DFT results

chalcostibite CuSbS2 [Pnma], on the r2SCAN+D4 structure by DFT-r2SCAN (remark: of the electrons alone, at long wavelengths) -> RI 3.50, birefringence Δn 0.179
ilmenite FeTiO3 [R-3] by optB88-vdW -> net spin moment 0.80 Bohr magnetons per atom
CdI2-type CoI2 by DFT-r2SCAN -> E_coh 2.67 eV per atom [experimental value: cohesive energy = 2.52 eV per atom (heats of formation)]
CaZn2N2 [P-3m1] by LAK -> unit-cell edge length a 3.483 Å, unit-cell parameter c 6.020 Å [experimental value: a = 3.464, c = 6.01 Å (powder X-ray diffraction)]
Ni by DFT-r2SCAN -> average volume per atom 10.5 Å³/atom [experimental value: volume = 10.94 Å³/atom (293 K, diffraction)]
InSb2S4Cl [C2/m], on the r2SCAN+rVV10 structure by HISS -> theoretical E_g 2.51 eV [experimental value: band gap = 1.8 eV (UV-vis diffuse reflectance)]
trogtalite (CoSe2) by AM05 -> net spin moment 0.00 Bohr magnetons per atom
beta-brass (CuZn) [Pm-3m] by LAK -> heat of formation -0.10 eV per atom [experimental value: formation enthalpy = -23.9 kJ/mol]